With r2SCAN, we obtain for AuKRbAs [Ama2, no. 40] (remark: doubtful) an ε_s of 11.7.
With GW (G0W0@HSE06), we obtain for Ca6Se3O2 [C2/m, no. 12] (+0.5% (001) biaxial strain) a calculated smallest direct gap of 1.839 eV.
Calculations on MoWS3Se [P3m1, no. 156] (uniaxially strained by +1.2% along [0001]) with rev-vdW-DF2 yield a mean atomic volume of 18.8 A^3/atom.
Calculations on Al7PAs5Sb [R3m] with PBEsol (remark: doubtful) yield a mean electronic dielectric constant ε_∞ of 9.758, an average κ_L at 300 K of 29.78 W/(m K), a phonon thermal conductivity perpendicular to the c-axis at 300 K of 35.23 W/(m K), a c-axis lattice thermal conductivity at 300 K of 18.88 W/(m K), a lattice thermal conductivity (κ_xx + κ_yy + κ_zz)/3 at 300 K with one isotope per element of 29.96 W/(m K) and a polarization-averaged long-wavelength refractive index of 3.124.
With PBEsol, we obtain for MgV2O6 [C2/m] (-3.6% uniaxial strain along [100]) (remark: doubtful: a label or description may not fit the structure that was computed) an a-axis length of 9.540 Å, a length of lattice vector b of 3.499 Å, a unit cell dimension c of 6.974 Å, a density ρ of 3.224 g/cm3, a mean nearest-neighbour distance of 1.734 Å and a shortest bond length from Mg to its first coordination sphere of 2.017 Å. Experiment gives MgV2O6 (monoclinic brannerite-type, C2/m) a = 9.296, b = 3.5, c = 6.741 Å (powder XRD, on the paper's own axes).
Calculations on Sc2GaAlN4 [P4/mmm] (at 3 GPa) with r2SCAN yield a calculated band gap E_g of 0.86 eV.
With r2SCAN+SOC, we obtain for CdScRbF6 [P312, no. 149] an average electron effective mass of 0.69 m_e.
Calculations on CN [Pnnm, no. 58] (+0.8% (010) biaxial strain) with HSE06+BSE yield a refractive index at 589 nm including excitonic effects of 2.286. As measured, CN (Pbca) has a refractive index of 1.462 (film, at 670 nm, 100 K, two-laser interferometry).
With EAM (force field), we obtain for B2 AlNi (+6.75% shear deformation between [001] and [110]) a softest optical mode frequency at q = 0 (negative if unstable) of 285.6 cm⁻¹.
With HSE06, we obtain for zincblende AlSb (-1% (111) biaxial strain) a calculated smallest direct gap of 2.257 eV. As measured, unstrained AlSb (zincblende, F-43m) has a smallest direct gap of 2.22 eV (298 K, electroreflectance).
With SevenNet-l3i5 (machine-learned potential), we obtain for W2VC2Si [Cm] a mean atomic volume of 11.5 A^3/atom.
Calculations on MgCa2PAs [Cmc21, no. 36] with LDA yield a calculated smallest direct gap of 1.384 eV.
With PET-MAD-S 1.6 (machine-learned potential), we obtain for Li5NaH4At2 [C222, no. 21] an enthalpy of formation of -0.62 eV per atom.
With PBEsol, we obtain for MoNaCl6 [R-3, no. 148] (uniaxially strained by +3% along [0001]) a magnetization M of 0.12 μ_B/atom.
With rSCAN, we obtain for AlSc2YN4 [Cmmm, no. 65] (+3.6% (010) biaxial strain) a strain energy of 27.27 meV per atom and an average in-plane normal stress (+ tensile, − compressive) of 9.726 GPa.
With HSE06, we obtain for EuB2 [I4/mmm, no. 139] (same cell size and shape as EuC2) a magnetization M of 2.31 μ_B/atom.